Simulation summary

Formula	Space group	Theory	Calculated electronic band gap [eV]	observed
MoAl12	Im-3, cubic	DFT-r2SCAN	0.00	-
hexagonal MnScO3	-	DFT-HSE06	2.76	-
K2NiF4-type Cs2CdCl4	I4/mmm, tetragonal	HSEsol	4.50	Cs2CdCl4 (Ruddlesden-Popper n=1, I4/mmm): optical gap 4.91 eV (nanostructure, 11 nm, diffuse reflectance UV-vis)
Y2ZnSe4 spinel	-	HSE06 with spin-orbit coupling	0.87	-